When Ba3Ho2P4S16 (Pbcn) is measured, a = 19.088, b = 10.248, c = 12.565 Å (293 K, diffraction, on the paper's own axes). According to DFT (PBE), Ba3Ho2P4S16 in Pbcn, No. 60 has a b-axis lattice constant of 10.419 Å and a c lattice constant of 12.757 Å.
At the vdW-DF2 level, SrSn2Se4 in Fdd2, No. 43 shows a formation energy of -0.9 eV atom⁻¹.
According to BLYP, KY(TeO3)2 in Pnma, No. 62 has a formation energy of -1.9 eV atom⁻¹.
Measurements on Ru (P63/mmc) find a longitudinal speed of sound of 6530 m/s, or 6.53 km/s (hcp, 293 K), a transverse speed of sound of 3668 m/s (polycrystal, 293 K) and a Debye temperature of 555 K (compiled low-temperature limit). At the r²SCAN+D3 level, hcp Ru in P63/mmc, No. 194 shows a v_L of 7.13 km/s, a transverse sound velocity of 4.15 km/s and a Debye temperature θ_D of 577 K.
At the r2SCAN meta-GGA level, o-Fe7C3 in Pnma, No. 62 shows a formation energy of 0.2 eV atom⁻¹.
At the PBE0 level, perovskite GdScO3 (r2SCAN-optimized structure) shows a calculated band gap of 7.0 eV.
At the LAK level, zinc-blende CdSe shows a c33 of 61.2 GPa, a c44 of 20.9 GPa and a c66 of 20.9 GPa.
As measured, BaFeSi4O10 (P4/ncc) has a volume of 14.19 Å³/atom (diffraction). At the HSE06+D3 level, BaFeSi4O10 in P4/ncc, No. 130 (remark: D3 may have made this false) shows a cell volume per atom of 14 A^3/atom.
According to optB88-vdW, GdScS3 in Pnma has a formation energy of -2.2 eV atom⁻¹.
When NaI (Fm-3m) is measured, the highest zone-centre phonon is 115 cm⁻¹ (film, far-infrared transmission). According to BEEF-vdW, rock-salt NaI (remark: without LO-TO splitting) has a top zone-centre optical mode of 110 1/cm.
Experimentally, Ti4Ni2O (Fd-3m) has a volume of 12.98 Å³/atom (diffraction). At the BLYP level, Ti4Ni2O in Fd-3m shows a cell volume per atom of 13 A^3/atom.
As measured, Th7Rh3 (P63mc) has a = 10.028, c = 6.293 Å (diffraction). According to DFT (PBE), Th7Rh3 in P63mc, No. 186 has an a-axis length of 10.048 Å and a c lattice constant of 6.305 Å.
Experimentally, ZrCl3 (P63/mcm) has a = 6.38 Å (β-TiCl3 type, X-ray diffraction). At the r²SCAN0 level, ZrCl3 in P63/mcm, No. 193 shows an a-axis length of 6.596 Å and a c lattice constant of 6.085 Å.
In the lab, FeSi (P213) shows a = 4.495 Å. At the vdW-DF-cx level, ε-FeSi in P213 shows an a-axis length of 4.418 Å.
Measurements on LaN (Fm-3m) find a volume of 18.30 Å³/atom (diffraction). At the vdW-DF-cx level, rock-salt LaN in Fm-3m, No. 225 shows a cell volume per atom of 18 A^3/atom.
As measured, ZnO (P63mc) has a highest zone-centre phonon of 552 cm⁻¹ (the silent B1 mode, at 10 K, by inelastic neutron scattering, on a single crystal). According to DFT (PBE), wurtzite ZnO in P63mc (remark: without LO-TO splitting) has a top zone-centre optical mode of 509 1/cm.
At the r²SCAN+rVV10 level, NaCl-type CeS shows an effective isotropic shear modulus μ of 46.2 GPa, an E_iso of 116 GPa, an effective isotropic Poisson ratio of 0.252, a c11 of 208 GPa, a c12 of 12.5 GPa and a c13 of 12.5 GPa.
At the HSE06+D3 level, ferberite (FeWO4) (remark: D3 may have made this false; in its own antiferromagnetic order) shows a net magnetic moment μ of 0.0 μB/atom.
Experimentally, CaZrO3 (Pm-3m) has a = 4.02 Å (diffraction). According to vdW-DF-cx, cubic CaZrO3 has an a-axis length of 4.106 Å.
At the LAK level, CsCu2I3 in Cmcm shows a formation energy of -0.8 eV atom⁻¹.
Experiment gives MnNiSb (F-43m) a saturation moment per atom of 1.33 μB (C1_b half-Heusler). According to PBE0, half-Heusler MnNiSb has a net magnetic moment μ of 1.4 μB/atom.
When BaTiO3 (P4mm) is measured, a = 3.992, c = 4.032 Å (tetragonal perovskite). At the rev-vdW-DF2 level, tetragonal BaTiO3 in P4mm shows an a-axis length of 3.979 Å and a c lattice constant of 4.082 Å.
Measurements on Th3Si2 (P4/mbm) find a formation enthalpy of -279.6 kJ/mol (298 K). At the HSE06+D3 level, Th3Si2 in P4/mbm, No. 127 shows a formation energy of -0.8 eV atom⁻¹.
At the RPBE level, trippkeite CuAs2O4 (remark: it relaxed far from the starting structure) shows a c33 of 93.0 GPa, a c44 of 0.7 GPa and a c66 of 1.7 GPa.
As measured, Rh2VSn (I4/mmm) has a = 4.062, c = 7.291 Å (diffraction). According to DFT (PBEsol), Rh2VSn in I4/mmm, No. 139 has an a-axis length of 4.019 Å and a c lattice constant of 7.332 Å.
At the B3LYP level, D022 VNi3 shows a μ_spin(V) of 0.00 Bohr magnetons and a μ_spin(Ni) of 0.00 Bohr magnetons.
At the rev-vdW-DF2 level, Nb2AlC MAX phase in P63/mmc, No. 194 (remark: without LO-TO splitting) shows a top zone-centre optical mode of 639 1/cm.
At the DFT (PBEsol) level, CeWO4Cl in Pc shows a net magnetic moment μ of 0.1 μB/atom.
Measurements on PbSiO3 (P2/c) find a volume of 14.79 Å³/atom (diffraction). At the PET-OMATPES (a learned potential that was trained on r²SCAN), at its own relaxed structure and not DFT's level, alamosite (PbSiO3) shows a cell volume per atom of 15 A^3/atom.
In the lab, CuInTe2 (I-42d) shows a band gap of 0.95 eV. At the LAK level, CuInTe2 in I-42d (on the r2SCAN+rVV10 structure) shows a calculated smallest direct band-gap energy E_g,dir of 0.69 eV.
As measured, Y2C (R-3m) has a volume of 22.71 Å³/atom (diffraction). At the RPBE level, Y2C electride in R-3m shows a cell volume per atom of 24 A^3/atom.
As measured, MnTiO3 (R-3) has a formation enthalpy of -1360.1 kJ/mol (pyrophanite, 298.15 K). According to BEEF-vdW, with its ensemble's spread, pyrophanite (MnTiO3) in R-3, No. 148 has a formation energy of -2.5 eV atom⁻¹.